First-principles data

PET-OMat-S (machine-learned potential) predicts that YScPt2Ga10 in Pmmm has a lowest optical phonon at the zone centre (negative if imaginary) of 44.11 cm⁻¹.

vdW-DF2 gives CdCu in P4mm, #99 a volume of 18.2 Å³/atom.

DFT-PBE predicts that GaAlNAs in P3m1, #156 has a volume of 16.6 Å³/atom.

DFT (r2SCAN) predicts that MgZnO2 in R-3m has a computed band gap of 3.36 eV. In experiments on MgZnO2 (alloy, P63mc), the band gap is 4.5 eV (film).

DFT (r2SCAN) gives CaF2-type nickel disilicide (ε_[110] = -0.75%, uniaxial) a density of states within about 0.2 eV of the Fermi level of 0.277 states/eV per atom and a mean Fermi velocity of 6.765 10⁵ m/s.

mBJ gives HLuO$_{2}$ in Pmn2$_{1}$, #31 a computed smallest direct gap of 6.604 eV.

HSE06@PBE gives Hf$_{2}$ZrO$_{6}$ in P-3m1, #164 (at 5 GPa) a computed band gap of 5.58 eV.

PET-OMAD-S+D3(BJ) (machine-learned potential) predicts that Sc$_{2}$SeTe$_{2}$ in R3m, #160 has a shear modulus (Hill average) of 26.81 GPa, a Young's modulus (Hill average) of 66.50 GPa, an elastic constant C11 of 90.97 GPa, an elastic constant C12 of 22.69 GPa, an elastic constant C13 of 21.79 GPa and an elastic constant C33 of 72.09 GPa.

DFT-PBEsol gives 21R-SiC in R3m a formation energy of -0.28 eV/atom. Measurements on SiC (cubic, beta, F-43m) find a formation enthalpy of -65.3 kJ/mol, or -0.338 eV/atom (298.15 K).

DFT-PBEsol predicts that RbCuAlN$_{2}$ in P-4m2, #115 has a density of states within about 0.2 eV of the Fermi level of 0.518 states/eV per atom, a spin polarisation near the Fermi level of 26.79 % and a largest spin moment on one atom of 0.261 μB.

rigid-ion Morse (force field) gives tetragonal BaTiO3 in P4mm (+0.8% biaxial strain in the (100) plane) (remark: doubtful) a lowest optical phonon at the zone centre (negative if imaginary) of 189.4 cm⁻¹.

WC gives Co$_{2}$Ni$_{5}$ in Immm, #71 (ε_[100] = +2%, uniaxial) a computed band gap of 0.00 eV.